Calculated properties

Fe$_{4}$O$_{8}$H$_{3}$ (Pm, monoclinic) by r2SCAN+U => density 4.29 g cm⁻³, formation energy with respect to competing phases 59 meV/atom, Fermi-level density of states 0.13 per eV per atom
MnNi$_{4}$O$_{5}$ (I4/mmm, tetragonal) by r2SCAN+U => net magnetic moment μ 0.00 μB/atom
NbCsF$_{6}$ (Fm-3m, cubic) by PBE => volume 30.7 Å3/atom [lab value: NbCsF6 (R-3): volume = 18.22 Å³/atom (diffraction)]
FeS$_{3}$ (Pnnm, orthorhombic) by PBE => volume 15.8 Å3/atom
CuMnTi$_{2}$ (P4/nmm, tetragonal) by r2SCAN => maximum magnetic moment on an individual atom 0.54 Bohr magnetons, volume magnetization μ$_{0M}$ 0.00 T, abs(P(E$_{F}$)) 0.0 %, energetic preference for ferromagnetism over the lowest-lying alternative ordering -23 meV per magnetic atom
Al$_{9}$Mo (P6$_{3}$/m, hexagonal) by r2SCAN => volume 17.4 Å3/atom
IrSr$_{4}$O$_{7}$ (P-42$_{1}$m, tetragonal) by r2SCAN => net magnetic moment μ 0.00 μB/atom
Mn2MoO6 (P42/mnm) by r2SCAN+U => volume 10.3 Å3/atom